Calculated properties

Formula, Symmetry, System, Functional, Remark, Result, expt.
Ba2 La2 O5, No. 12, "ion: O, by: vacancy, directions: 3", "a search for hops corrected in HSE06 (with a learned potential, which alone relaxed some or all structures)", here with no correction for the supercell's size, "activation energy for oxygen migration in all three dimensions by the vacancy mechanism, calculated with HSE06 1.79 eV", -
C1 Ga1 Hf2, No. 194, -, r2SCAN, -, mass per unit volume 11.24 g cm⁻³; E_hull (compound itself excluded from the hull) 19 meV atom⁻¹; cohesion energy 6.69 eV/atom; electronic DOS g(E_F) 0.25 per eV per atom, -
Hf7Rh3, P63mc, -, r2SCAN, -, cell volume per atom 20.2 Å³/atom, -
Mo1 N2 Ti1, No. 194, -, r2SCAN, -, cell volume per atom 9.8 Å³/atom, -
Ga1 Ge2 Sb1, No. 122, nitrogen interstitial, r2SCAN+rVV10, with the framework broken, E_bind (single N interstitial) -1.73 eV, -
Ag1 Ca2 O6 Sb1(010) surface, No. 11, -, r2SCAN+rVV10, -, specific surface energy 1.37 J/m², -
Ba8Ti3Nb4O24, P-3m1, (0001) surface, r2SCAN, the crystal distorts in a learned potential, ionization energy (IE) calculated with a semilocal XC functional 4.80 eV; semilocal EA 2.38 eV, -
Ge2 Hf3(211) surface, No. 127, -, RPBE, -, hydrogen adsorption energy calculated with the RPBE functional -1.15 eV; chlorine adsorption energy calculated with the RPBE functional -2.51 eV; RPBE adsorption energy difference E_ads(H) − E_ads(Cl) 1.36 eV, -
In1 La6 Si2, No. 71, -, r2SCAN, -, mass per unit volume 5.88 g cm⁻³; E_hull (compound itself excluded from the hull) 11 meV atom⁻¹; cohesion energy 4.49 eV/atom; electronic DOS g(E_F) 0.78 per eV per atom, -
La7 Ni3(10-10) surface, No. 186, -, "BEEF-vdW, on RPBE's structures", -, adsorption energy ΔE_H calculated with the BEEF-vdW functional -0.76 eV; ΔE_CO* (BEEF-vdW) -2.67 eV; ΔE_H* − ΔE_CO* (BEEF-vdW) 1.90 eV, -
Pb3 Y5, No. 193, -, r2SCAN+rVV10, -, mass per unit volume 7.62 g cm⁻³; E_hull (compound itself excluded from the hull) -78 meV atom⁻¹; cohesion energy 4.64 eV/atom; electronic DOS g(E_F) 0.51 per eV per atom, -
Bi1 S2 Sc1(10-1) surface, No. 15, -, r2SCAN+rVV10, -, workfunction 4.36 eV, -
chalcopyrite CdSnP2(001) surface, No. 122, -, the study of adsorption in HSE06 (starting from r2SCAN's structures), -, adsorption energy E_ads of CO calculated with the HSE06 hybrid functional -0.14 eV, -
C3 Si1 Zr4, No. 194, -, LDA, -, heat of formation -0.91 eV/atom, -
Mg8Cd8Te8Se7S, P1, -, HSEsol, -, net magnetization 0.00 μB/atom, -
Ba3Ti2O7, Fmm2, -, r2SCAN, -, self-trapped electron level depth 0.99 eV; energy gain on self-trapping of an excess electron 0.24 eV; depth of the small electron polaron state localised on titanium 0.99 eV, -
F1 O3 P1 Sn1, No. 14, "scheme: MBD-FI, parts: layers", HSE06+MBD-FI (on r2SCAN+rVV10's structures), -, exfoliation energy at the HSE06+MBD-FI level 13.7 meV/Å², -
Ti2Si3, Immm, -, r2SCAN, -, net magnetization 0.00 μB/atom, -
Mo1 O12 Sc6, No. 148, -, r2SCANh, -, heat of formation -3.52 eV/atom, -
Hf36RuSn18P17, P-3m1, no spin, r2SCAN, -, cell volume per atom 20.6 Å³/atom, -
D022 HfGa3, -, -, r2SCAN, -, heat of formation -0.41 eV/atom, "formation enthalpy -169.6 kJ/mol (298 K, direct synthesis calorimetry)"
Mo2 Ru1 Se4, No. 2, -, a fit to the RPA's screening (on r2SCAN's bands), -, inverse range of the dielectric screening 1.31 Å⁻¹, -
Ba1 Se3, No. 113, lanthanum at the barium position, "the study of a defect (r2SCAN, against HSE06's band edges, with one trapped carrier's self-interaction removed)", -, defect formation energy at mid-gap under the most favorable growth conditions 0.72 eV, -
Ba3SnO5, I4/mcm, -, HSE06, -, calculated lowest direct bandgap 2.90 eV, -
Ruddlesden-Popper K3Zn2F7, -, -, HSE06, -, calculated E_gap 6.67 eV, -
Ag1 Al1 Se4 Si1, No. 82, -, HSE06, -, calculated lowest direct bandgap 2.25 eV, -
Ca2Ni16Ga, R3m, -, r2SCAN, -, G 77 GPa; Young's modulus 197 GPa, -
La2 O7 Sn2(001) surface, No. 14, -, r2SCAN, perhaps lowered by a distortion, specific surface energy 0.95 J/m², -
ordered Mg0.5Hg0.5Se(001) surface, No. 115, -, r2SCAN+rVV10, -, valence band maximum below the vacuum level 6.09 eV, -
Cd1 N2 Si1, No. 122, -, r2SCAN+rVV10, -, G 96 GPa; Young's modulus 247 GPa, -
Bi1 In1 S2, No. 166, -, HSE06, -, cell volume per atom 26.5 Å³/atom, -
N1 Pd2 Zr4(210) surface, No. 227, -, r2SCAN, -, specific surface energy 2.08 J/m², -